{"compound": "MgSnF₆", "space_group": "R3̄", "method": "HSE06", "theoretical energy band gap [eV]": 7.8}
{"compound": "Cs₄ZnP₂", "space_group": "R3̄m", "method": "G0W0 with spin-orbit coupling", "theoretical energy band gap [eV]": 1.9}
{"compound": "MnHfBr₆", "space_group": "P3̄1c", "method": "r2SCAN+rVV10", "theoretical energy band gap [eV]": 2.7}
{"compound": "Cd₇ZnTe₈", "space_group": "F4̄3m", "method": "HSE06 with spin-orbit coupling", "theoretical energy band gap [eV]": 1.3}
{"compound": "Ba3Sr4O7", "space_group": "R-3m", "method": "DD-RSH-CAM with spin-orbit coupling", "theoretical energy band gap [eV]": 5.4}
{"compound": "SrZn(CO₃)₂", "space_group": "R3̄", "system": "start: r²SCAN", "method": "GW (G₀W₀@r2SCAN)", "theoretical energy band gap [eV]": 7.5}
{"compound": "La₂Pt₄ZnSi₃", "space_group": "P4̄m2", "method": "r²SCAN", "theoretical energy band gap [eV]": 0.0}
{"compound": "BaSiO₃", "space_group": "P1̄", "method": "HSE06", "theoretical energy band gap [eV]": 5.9}
{"compound": "KGa(SO₄)₂", "space_group": "C2/m", "method": "an optimally tuned hybrid with spin-orbit coupling", "theoretical energy band gap [eV]": 9.2}
{"compound": "InBi", "space_group": "P4/nmm", "method": "HSE06", "theoretical energy band gap [eV]": 0.0}
{"compound": "Cd3BeO4", "space_group": "Pmn21", "method": "HSE06", "theoretical energy band gap [eV]": 1.9}
{"compound": "Ba₃Ho₂O₆", "space_group": "I4/mmm", "method": "r²SCAN", "remark": "4f levels left out", "theoretical energy band gap [eV]": 3.0}
{"compound": "In₅SnSb₃Te", "space_group": "P1", "method": "HSE06", "theoretical energy band gap [eV]": 0.3}
{"compound": "Sr4Ga6O12Te", "space_group": "I-43m", "method": "HSE06", "theoretical energy band gap [eV]": 3.1}
{"compound": "SrAs₂O₆", "space_group": "P3̄1m", "method": "DD-r2SCANH with spin-orbit coupling", "theoretical energy band gap [eV]": 7.3}
{"compound": "AgC₂O₂", "space_group": "P2₁/c", "method": "DD-RSH-CAM with spin-orbit coupling", "theoretical energy band gap [eV]": 3.7}
{"compound": "Ba₃ZnTiWO₉", "space_group": "P3m1", "method": "HSE06", "theoretical energy band gap [eV]": 4.4}
{"compound": "Ba₁₂CoRu₃O₂₈", "space_group": "P1", "method": "HSE06", "theoretical energy band gap [eV]": 0.0}
{"compound": "CuZn2GaS4", "space_group": "I-42m", "method": "HSE06", "theoretical energy band gap [eV]": 2.7}
{"compound": "Ga₄TiO₈", "space_group": "C2/m", "method": "an optimally tuned hybrid with spin-orbit coupling", "theoretical energy band gap [eV]": 4.9}
{"compound": "Mg₂CdZnS₄", "space_group": "I4̄2m", "method": "HSE06", "theoretical energy band gap [eV]": 3.5}
{"compound": "CsTeSe₃", "space_group": "P2₁/c", "method": "G0W0 with spin-orbit coupling", "theoretical energy band gap [eV]": 1.5}
{"compound": "KYTe₂", "space_group": "R3̄m", "method": "HSE06", "theoretical energy band gap [eV]": 2.0}
{"compound": "Li₄Ge₅O₁₂", "space_group": "P1̄", "method": "HSE06", "theoretical energy band gap [eV]": 5.1}
{"compound": "Ba₂MgB₆O₁₂", "space_group": "R3̄", "method": "HSE06", "theoretical energy band gap [eV]": 7.2, "measured": "optical gap 6.97 eV (single crystal, UV transmission cut-off)"}
{"compound": "Zn₂Te₃O₈", "space_group": "C2/c", "method": "HSE06", "theoretical energy band gap [eV]": 4.8, "measured": "band gap 3.75 eV (single crystal, optical absorption)"}
{"compound": "MnWO₄", "space_group": "P2/c", "method": "r²SCAN", "theoretical energy band gap [eV]": 1.9}
{"compound": "Ag3MnF7", "space_group": "Cm", "method": "HSE06", "theoretical energy band gap [eV]": 2.5}
{"compound": "wadeite-type Rb₂TiSi₃O₉", "method": "HSE06", "theoretical energy band gap [eV]": 5.1}
{"compound": "TiSe", "space_group": "P6̄m2", "method": "r²SCAN", "theoretical energy band gap [eV]": 0.0}
{"compound": "Bi₆O₈Se", "space_group": "R3̄", "method": "evGW0", "theoretical energy band gap [eV]": 3.3}
{"compound": "ZnBeTe₂", "space_group": "I4̄2d", "method": "G0W0 with spin-orbit coupling", "theoretical energy band gap [eV]": 2.9}